Calculated properties

* CuBiLiO3 in P-1, #2: r2SCAN formation energy -1.27 eV/atom
* Ba3Sb2O in Cmcm, #63: r²SCAN+rVV10 formation energy -1.73 eV/atom
* SnF4 in Ccce: r²SCAN+rVV10 formation energy -2.62 eV/atom [experiment: SnF4 (I4/mmm): formation enthalpy = -1171 kJ/mol]
* FeMnNa2O4 in P2/m, #10: r²SCAN+U formation energy -1.90 eV/atom
* GaZrSe in P4/nmm: r2SCAN formation energy -1.08 eV/atom
* C23H27BrO4 in P1, #1: r²SCAN+rVV10 formation energy -0.18 eV/atom
* VRbBrCl4 in C2/m, #12: r²SCAN+U+rVV10 formation energy -1.44 eV/atom
* AgPr2LiO2Se2 in P-4m2, #115: r2SCAN formation energy -2.34 eV/atom
* Cs3Au2Br11 in P21/c: r²SCAN+rVV10 formation energy -0.95 eV/atom
* K2CsBO3 in Pmmn, #59: r2SCAN formation energy -2.09 eV/atom
* Zr3MnS6 in Cmc2_1, #36: r2SCAN formation energy -1.60 eV/atom
* C28H26CuN4O6 in P-1, #2: r²SCAN+rVV10 formation energy -0.22 eV/atom
* In2Pt3NiLa2 in P3m1, #156: r2SCAN formation energy -0.86 eV/atom
* PuRb3Cl6 in P2_1/c, #14: r²SCAN+U formation energy -2.35 eV/atom
* YPSe in Pnma, #62: r2SCAN formation energy -1.62 eV/atom
* Sr2OCN2 in R-3m, #166: r2SCAN formation energy -1.62 eV/atom